Calculated properties

SCAN predicts that a neutral S-on-Se antisite in Pb2SSe in P3m1 (36-atom cell) has a calculated largest E_g near the Fermi energy of 1.394 eV and a calculated electronic gap between occupied and empty levels of 1.394 eV. In the lab, undoped PbS0.5Se0.5 (alloy, Fm-3m) shows a band gap of 0.33 eV (300 K).
r²SCAN+D3(BJ) gives a substitutional S impurity at the Br site in Al2Se2ClBr in Pmm2, #25 (biaxially strained by -1.2% in the ordered crystal's own (001) plane, 1 out of 4) a calculated largest E_g near the Fermi energy of 1.553 eV and a calculated electronic gap between occupied and empty levels of 0.000 eV.
rSCAN gives ordered Sn0.25Si0.75 in R3m, #160 a calculated largest E_g near the Fermi energy of 0.385 eV and a calculated electronic gap between occupied and empty levels of 0.385 eV.
PBE0@PBE predicts that the neutral Zn self-interstitial in ZnCd5S2Se4 in P3m1, #156 (calculated in a cell of 36 atoms) (remark: doubtful) has a calculated largest E_g near the Fermi energy of 1.438 eV and a calculated electronic gap between occupied and empty levels of 1.438 eV.
DFT-PBE gives the neutral O vacancy in NbTaK2O6 in Fm-3m, #225 (calculated in a cell of 30 atoms) a calculated largest E_g near the Fermi energy of 1.759 eV and a calculated electronic gap between occupied and empty levels of 0.000 eV. Experimentally, undoped KTa0.5Nb0.5O3 (alloy) has a band gap of 3.6 eV.
DFT (LDA) gives TiSiC2 in P3m1, #156 a calculated largest E_g near the Fermi energy of 1.041 eV and a calculated electronic gap between occupied and empty levels of 1.041 eV.
HSE06@PBE gives a substitutional Sn impurity at the Ge site in Y2Ge2Te5 in P-3m1, #164 (substitution level 1/8) a calculated largest E_g near the Fermi energy of 1.330 eV and a calculated electronic gap between occupied and empty levels of 1.330 eV.
rSCAN gives Ge7Si in P3m1 a calculated largest E_g near the Fermi energy of 0.386 eV and a calculated electronic gap between occupied and empty levels of 0.386 eV.